First-principles data

- monoclinic HfSiO4 (P2): SevenNet-l3i5 (machine-learned potential) volume 18.7 A^3/atom [lab value: HfSiO4 (I41/amd): volume = 10.73 Å³/atom (diffraction)]
- tetragonal Ag2CuIn (P4/mmm): DFT-LDA volume 15.8 A^3/atom
- BaHf2O5 (C2/m), +1.5% uniaxial strain along [010]: MACE-MPA-0 (machine-learned potential) volume 15.3 A^3/atom
- orthorhombic TaCoSi2 (Pmmm): r²SCAN volume 13.0 A^3/atom
- beta-TaNO (P21/c): MACE-MPA-0 (machine-learned potential) volume 10.9 A^3/atom [lab value: volume = 10.76 Å³/atom (diffraction)]
- rhombohedral ordered W0.5Mo0.5S2 (R3m), (0001) plane strained biaxially by +1.5%: GFN1-xTB (tight binding) (remark: doubtful: it relaxed to a cell whose proportions differ from the given one's by over 8%) volume 17.6 A^3/atom
- trigonal Sr3ZrTi2O9 (P-3m1), (11-20) plane strained biaxially by -1.5%: PET-OMAD-S (machine-learned potential) volume 12.3 A^3/atom
- Mn3Co3In2 (P-4m2): GGA-PBEsol volume 13.6 A^3/atom
- trigonal Sc2Ge2Te5 (P-3m1), (0001) plane strained biaxially by +2%: rev-vdW-DF2 volume 29.3 A^3/atom
- monoclinic In4AuAlAs5P (Cm): GGA-PBE volume 27.2 A^3/atom
- tetragonal MgSnO2 (P4mm), P = 6 GPa: PET-MAD-S 1.6+D3(BJ) (machine-learned potential) volume 14.4 A^3/atom
- trigonal Hf8Al4CN3 (P-3m1), (0001) plane strained biaxially by +3%: GGA-PBEsol volume 16.2 A^3/atom
- hexagonal PtSi (P63mc): r²SCAN volume 19.3 A^3/atom [lab value: PtSi (Pnma): volume = 14.79 Å³/atom (diffraction)]
- TiCo6Ge6 (P6/mmm): GGA-PBEsol volume 12.5 A^3/atom
- orthorhombic MgZnSiO4 (I212121), [010] axis strained uniaxially by +0.5%: rigid-ion Morse (force field) volume 11.5 A^3/atom
- monoclinic Fe2CuPtB4 (Pm): GGA-PBEsol volume 8.6 A^3/atom
- L10 AuCu (P4/mmm), at 4.5 GPa: GGA-PBE volume 14.6 A^3/atom [lab value: AuCu (P4/mmm) at ambient pressure: volume = 14.39 Å³/atom (diffraction)]
- zinc-blende HgSe (F-43m), +1.2% biaxial strain in the (111) plane: GGA-PBEsol volume 29.4 A^3/atom [lab value: unstrained HgSe (F-43m): volume = 27.98 Å³/atom (diffraction)]
- orthorhombic KLaCrO4 (Cmmm), Amm2 ordering, 67% unlike pairs: GGA-PBE volume 13.4 A^3/atom
- TaVO5 (I4mm), at 6 GPa: AM05 volume 16.4 A^3/atom [lab value: TaVO5 (Pnma) at ambient pressure: volume = 16.19 Å³/atom (diffraction)]
- rhombohedral Bi2S3 (R-3m), (0001) plane strained biaxially by -1.5%: r2SCAN+D3(BJ) volume 25.7 A^3/atom [lab value: unstrained Bi2S3 (Pnma): volume = 24.91 Å³/atom (diffraction)]
- rhombohedral As2Se3 (R-3m): PBE+D3(BJ) volume 22.3 A^3/atom [lab value: As2Se3 (P21/c): volume = 25.93 Å³/atom (diffraction)]
- AgHgAsS3 (Cc): GGA-PBE volume 23.6 A^3/atom [lab value: volume = 21.86 Å³/atom (diffraction)]
- orthorhombic ordered SrZr0.5Ti0.5O3 (Pmm2): r²SCAN volume 13.3 A^3/atom